Simulation summary

When the neutral point defect S_{Se} in a sheet of ordered SnSe₀.₅S₁.₅ (36-site supercell) is calculated with PBEsol, the calculated widest gap near the Fermi level is 1.195 eV and the calculated gap between filled and empty levels is 1.195 eV. When a two-dimensional crystal of PbO-type FeTe (3-layer) is calculated with optB88-vdW, the net moment is 1.04 μB per atom. We ran r2SCAN on Sc3InO6 (Pc) and found that its energy of mixing from In2O3 and Sc2O3 in the Pbcn structure is 9.648 meV/atom. When monoclinic CuIn₂ (C2/m) is calculated with PBEsol, the calculated band gap is 0.00 eV. When a (10-10) film of CdO (about 12 Å thick, with Ni for the outermost Cd) is calculated with r2SCAN, the electron affinity is 5.30 eV. We ran PET-OMAD-S (machine-learned potential) on Ge3Si3N8 (Pm) and found that its volume is 11.4 Å³ per atom. When monoclinic W₂ReMoS₇Se (Pm) is calculated with GFN1-xTB (tight binding) (remark: doubtful: it relaxed to a cell whose proportions differ from the given one's by over 8%), the volume is 17.2 Å³ per atom. We ran optB88-vdW on trigonal ordered NbSe₁.₅Te₀.₅ (P3m1) (+1% biaxial strain in the (0001) plane) (remark: doubtful) and found that its density of states within about 0.4 eV of the Fermi level is 0.741 states/eV per atom. When tetragonal BaSrTiO₄ (I4mm) is calculated with SevenNet-l3i5 (machine-learned potential), the lowest optical phonon at the zone centre (negative if imaginary) is -82.22 cm⁻¹. We ran WC on a neutral P vacancy in In3AlP3As (R3m) (32-atom cell, from the pure elements) (remark: doubtful: it includes the strain energy of another functional's geometry) and found that its defect formation energy is 2.86 eV. When the point defect Cl_{Te} in hexagonal CdTe (1 out of 18) is calculated with PET-MAD-S 1.6 (machine-learned potential), the substitution energy is -0.35 eV. We ran PBE0 on Y2ScInN4 (I-4m2) and found that its calculated widest gap near the Fermi level is 2.532 eV and its calculated gap between filled and empty levels is 2.532 eV. Experimentally, undoped MnBi2Te4 (R-3m) has a band gap of 0.17 eV (single crystal, 30 K, infrared interband onset). When the neutral point defect v_{Mn} in rhombohedral MnBi₂Te₄ (R3̄m) (28-site supercell) is calculated with PBE+D3(BJ) (remark: doubtful: the moment doesn't fit the electron count, so bands are partly filled on this k-mesh), the calculated widest gap near the Fermi level is 0.256 eV and the calculated gap between filled and empty levels is 0.000 eV. When the (100) face of monoclinic IrCoGeSi (P2₁) (13.8 Å thick film) is calculated with r²SCAN+rVV10, the work function is 4.66 eV. When the point defect Au_{Cu} in monoclinic Li₂CuO₂ (C2/m) (1 out of 5) is calculated with r2SCAN (remark: doubtful), the density of states within about 0.4 eV of the Fermi level is 0.374 states/eV per atom. When the (001) face of monoclinic ordered Ge₀.₅Si₀.₅O₂ (P2₁) (21.1 Å thick film) is calculated with HSE06@PBE, the ionization potential is 9.47 eV. When the point defect Cd_{Ga} in rhombohedral ordered In₀.₅Ga₀.₅S (R3m) (1 out of 7) is calculated with PBE+D3(BJ), the substitution energy is 0.81 eV. When the (112̄0) face of trigonal Cd₃Se₂Te (P3m1) (8.8 Å thick film) is calculated with PBEsol, the surface energy is 0.28 J/m². In experiments on MgTiO3 (R-3), the volume is 10.25 Å³/atom (diffraction). We ran rigid-ion Morse (force field) on geikielite (MgTiO₃) and found that its volume is 10.6 Å³ per atom. When the neutral point defect Hᵢ in hexagonal RuIr (P6̄m2) (36-site supercell) is calculated with PBEsol, the largest shift of a host atom is 0.050 Å. When triclinic Si₃GeN₄O₂ (P1) is calculated with RPBE (remark: doubtful: it includes the strain energy of another functional's geometry), the energy of mixing from Si2N2O and Ge2N2O in the Cmc21 structure is 3.203 meV/atom. We ran r2SCAN on SrAlSnH (P3m1) and found that its lattice constant a is 4.494 Å and its lattice constant c is 5.117 Å. When the neutral point defect W_{Sb} in hexagonal WZrSb₂Cl₂ (P6̄m2) (24-site supercell) is calculated with rev-vdW-DF2, the mean outward shift of the defect site's first shell of neighbours is -0.165 Å and the largest shift of a host atom is 0.169 Å. When the neutral point defect Oᵢ in trigonal Pb₃S₂Se (P3̄m1) (36-atom simulation cell, with respect to the elemental phases) is calculated with PBEsol, the defect formation energy is -0.44 eV.